Calculations on SnO2 (P3121) with SevenNet-l3i5+D3(BJ) (machine-learned potential) yield an atomic volume of 16.2 Å³/atom. When SnO2 (P42/mnm) is measured, the volume is 11.92 Å³/atom (diffraction). Calculations on tetragonal SrZrO3 (I4/mcm) (+1.6% uniaxial strain along [001]) with BLYP yield an effective mass of electrons of 0.72 mₑ. Calculations on ordered Si$_{1.5}$Ge$_{0.5}$C (Cm, monoclinic) with DFT (PBEsol) yield a shortest Si–neighbor distance in the first coordination shell of 1.879 Å and a longest Si–X distance (X = first-shell neighbor) of 2.293 Å. With DFT (LDA), we obtain for ordered Si$_{0.0625}$Ge$_{0.9375}$ (P3m1, trigonal) an atomic volume of 21.6 Å³/atom. Calculations on WTaN$_2$ (P-3m1, trigonal) with SevenNet-l3i5 (machine-learned potential) yield a formation enthalpy of -0.50 eV per atom. Calculations on ordered Sc$_{0.8}$In$_{0.2}$N (C2/m, monoclinic) with SevenNet-l3i5+D3(BJ) (machine-learned potential) yield a formation enthalpy of -1.66 eV per atom. With DFT (PBEsol), we obtain for Co2Ni2SiGe3 (Pm) (+1.6% biaxial strain in the (001) plane, other dimensions held) an average nearest-neighbor distance ⟨d$_{NN}$⟩ of 2.318 Å, a shortest Co–neighbor distance in the first coordination shell of 2.346 Å and a longest Co–X distance (X = first-shell neighbor) of 2.861 Å. With DFT (LDA), we obtain for ordered TiI₁.₅Br₁.₅ (#6) a maximum local spin moment of 0.002 μ_B. With DFT (PBE), we obtain for Cd$_2$Mg$_2$SeTe$_3$ (Amm2, orthorhombic) (+2% uniaxial strain along [001]) a strain energy E$_s$ of 0.949 meV/atom and a uniaxial tensile stress (negative in compression) of 0.484 GPa. With rigid-ion Morse (force field), we obtain for tetragonal perovskite TiBaO$_3$ (+0.8% uniaxial strain along [001]) (remark: doubtful) an atomic volume of 12.9 Å³/atom. When unstrained TiBaO3 (P4mm) is measured, the volume is 12.86 Å³/atom (diffraction). With PET-MAD-S 1.6 (machine-learned potential), we obtain for Nb$_2$O$_5$ (Pbam, orthorhombic) (at 10 GPa) an atomic volume of 11.7 Å³/atom. In experiments on Nb2O5 (C2/c) at ambient pressure, the volume is 11.91 Å³/atom (diffraction). Calculations on Ni$_5$CoIr$_2$Si$_8$ (Pm, monoclinic) (at 3 GPa) with DFT (PBE) yield a density of states within about 0.4 eV of the Fermi energy of 0.320 states/eV per atom. Calculations on Lu4Bi3P (Pm-3m) (on the lattice of Lu4Sb3P) with DFT (PBE) (remark: doubtful) yield a longitudinal acoustic velocity (polycrystalline average) of 3.605 km s⁻¹, a polycrystalline transverse sound velocity of 2.059 km s⁻¹ and a Debye temperature derived from elastic moduli of 228.3 K. Calculations on a two-dimensional structure of InSb$_3$S$_6$ with DFT (r2SCAN) (remark: doubtful) yield an EA of 4.64 eV. With WC, we obtain for ordered HgS$_{0.6}$Se$_{0.4}$ (R-3m, rhombohedral) a calculated E$_{gap}$ of 0.00 eV. With HSE06@PBE, we obtain for HfGeSi$_2$O$_8$ (I-4m2, tetragonal) a calculated E$_{gap}$ of 2.87 eV. Calculations on HfV3O8 (P-4m2) with DFT (PBE) yield an atomic volume of 11.8 Å³/atom. Calculations on GaInO$_3$ (R-3c, rhombohedral) with SevenNet-0 (machine-learned potential) yield a wavenumber of the lowest-lying optical phonon at the Brillouin zone centre (negative if imaginary) of -167.1 1/cm. Calculations on TiSrO$_3$ (R3m, rhombohedral) with WC (remark: doubtful) yield an effective mass of electrons of 0.54 mₑ. Measurements on TiSrO3 (Pm-3m) find an electron mass of 1.5 mₑ (a cyclotron mass, at a low temperature, by quantum oscillations, on electron-doped single crystals). With DFT (PBEsol), we obtain for Fe$_3$Sb (Pm-3m, cubic) a wavenumber of the lowest-lying optical phonon at the Brillouin zone centre (negative if imaginary) of 108.4 1/cm. With HSEsol, we obtain for ordered In$_{0.5}$Al$_{0.5}$N (P3m1, trigonal) (+2% biaxial strain in the (0001) plane, other dimensions held) a calculated minimum direct band gap of 1.830 eV. Experimentally, In0.5Al0.5N (alloy, wurtzite, P63mc) has an optical gap of 2.56 eV (film, sputtered on sapphire, degenerate n-type 10^20-10^21 cm-3, Burstein-Moss shifted). Calculations on InAlO3 (Pm-3m) with PBE+rVV10L yield a density of states within about 0.2 eV of the Fermi energy of 0.271 states/eV per atom. Calculations on NiFe$_4$ (R-3m, rhombohedral) (at 4.5 GPa) with DFT (PBE) (remark: doubtful) yield a magnetic moment per atom of 1.30 Bohr magnetons per atom. Experiment gives Fe0.8Ni0.2 (alloy) at ambient pressure a saturation moment per atom of 2.22 μB. Calculations on CaCdCo4O8 (F-43m) with DFT (PBEsol) (remark: doubtful) yield a hole effective mass (harmonic mean over directions) of 5.100 mₑ.